Calculated properties

ordered Ga0.75Al0.25N [Pm], biaxially strained by -2.25% in the (001) plane by GLLB-SC => mean electron effective mass 0.23 m_e
As3B2Ga [Imm2], (001) in-plane biaxial strain of +1%, no out-of-plane cell relaxation by DFT-PBE (remark: without LO-TO splitting) => highest zone-center phonon frequency 612 cm-1
CsSnBrI2 perovskite [P4/mmm], -0.75% biaxial strain in the (001) plane by DFT-PBEsol (remark: doubtful: the gap is so narrow that the bands may be crossed or inverted) => calculated smallest direct gap 0.071 eV; vs measured: CsSnBrI2 (alloy, Pm-3m): band gap = 1.41 eV (film, 295 K, diffuse reflectance)
hcp aluminium, biaxially strained by +0.5% in the (0001) plane by DFT-PBEsol => calculated band gap 0.00 eV; vs measured: unstrained Al (phase not stated): band gap = 0 eV (a metal, no gap)
CdMg2Pb [F-43m] by PBE+D3(BJ) (remark: doubtful) => mean Fermi velocity 8.583 10⁵ m/s
face-centered cubic palladium by DFT-PBEsol => volume 14.6 Å³/atom; vs measured: volume = 14.75 Å³/atom (diffraction)
AuAgGa2 [Fm-3m] by DFT-PBE => formation energy -0.03 eV/atom
AlAs3Ga5P3 [Cm], -2% strain applied along the [100] axis by HSE06@PBE => calculated smallest direct gap 1.792 eV
CoGeNiSi [Pmmm], at 3 GPa by DFT-PBEsol => longest distance from Ge to its first shell of neighbours 2.450 Å, change in volume -1.488 %
S3SnZn [R-3] by PET-OMat-S+D3(BJ) (machine-learned potential) => shear modulus (Hill average) 17.62 GPa, Young's modulus (Hill average) 46.69 GPa, elastic constant C11 133.7 GPa, elastic constant C12 51.71 GPa, elastic constant C13 20.66 GPa, elastic constant C33 37.47 GPa
AsClGaLi [I212121], (010) in-plane biaxial strain of +2%, no out-of-plane cell relaxation by DFT-PBE => energy relative to the unstrained cell 2.584 meV/atom, mean in-plane stress, positive in tension 1.033 GPa
Cd2SeTe4Zn3 [R3m] by rev-vdW-DF2 => volume 30.8 Å³/atom
C3GePb3Sn [Pm] by DFT-PBE => calculated band gap 0.00 eV
Cd4SSeTe2 [Pm], at 1.5 GPa by DFT (LDA) => hole mass (harmonic mean over directions) 0.417 m_e
InGaS2 [P63mc], +3% biaxial strain in the (0001) plane by PBE0@PBE => calculated band gap 1.87 eV
ordered Al0.8In0.2N [R-3m] by DFT-PBEsol => density 5.324 g/cm³, mean distance to the nearest neighbour 2.067 Å, lattice constant a 2.946 Å, lattice constant c 36.45 Å, mean distance from the Al site to its 6 nearest neighbours 2.053 Å